Simulation summary

trigonal HgMg₅S₄Se₂ (P3m1, no. 156), -4.5% (112̄0) biaxial strain, out-of-plane dimension fixed by HSE06 -> calculated band gap 2.41 eV
tetragonal AuIn₃Sb₄ (P4/mmm, no. 123) by HSE06 -> calculated band gap 0.00 eV
orthorhombic ordered Sc₀.₂In₀.₆Al₀.₂N (Imm2, no. 44), +3% biaxial strain parallel to (001) by DSH -> calculated band gap 1.79 eV
orthorhombic ordered Mg₀.₂₅Hg₀.₇₅Se₀.₅Te₀.₅ (Cmm2, no. 35), lattice fixed to that of MgCd₃Se₂Te₂ by HSE06 -> calculated band gap 0.71 eV
monoclinic C₇H₄Cl₂O (P2₁, no. 4), at 4 GPa by rVV10 (remark: doubtful: two programs disagree under rVV10) -> calculated band gap 2.05 eV
monoclinic CrTe₂ (C2/m, no. 12), UUD spin structure by HSE06 -> calculated band gap 0.00 eV
rhombohedral NiPtHf₂Si₂ (R3m, no. 160), lattice fixed to that of Ti₂PtNiSi₂ by HSE06 -> calculated band gap 1.29 eV
alpha-AgGaO2 (R-3m), +0.75% biaxial strain in the (0001) plane by HSE06 -> calculated band gap 2.03 eV [experiment: unstrained AgGaO2 (3-layer polytype, R-3m): band gap 2.5 eV (powder, diffuse reflectance)]